Calculated properties

According to PBE0, Fe1 Ge5 N6 O3 in P1, #1 (intermediate pair) (remark: doubtful: it includes the strain energy of another functional's geometry) has an energy change ΔE on forming the pair from isolated defects of -0.170 eV.
According to TASK, the (1 1 0) facet of chalcopyrite CuBSe2 (thickness t = 7.4 Å) has an electron affinity (EA) of 3.39 eV.
Experiment gives AgNiO2 (2H hexagonal, charge-ordered sqrt3 x sqrt3 cell, P6322) an ordered moment of 1.522 μB (for Ni, 4 K, neutron powder diffraction). According to DFT (PBEsol), hexagonal AgNiO2 in P63/mmc, #194 has a DOS within ~0.4 eV of EF of 0.532 states/eV per atom, a spin polarization P close to the Fermi level of 53.15 % and a maximum site-projected spin moment of 0.609 Bohr magnetons.
According to DFT (PBEsol), a neutral Pb vacancy (site 3 of 4) in Pb7SSe4Te2 in C2/m (42-atom cell) has a calculated largest Eg near the Fermi energy of 0.490 eV and a calculated energy separation between the highest filled and lowest empty states of 0.000 eV.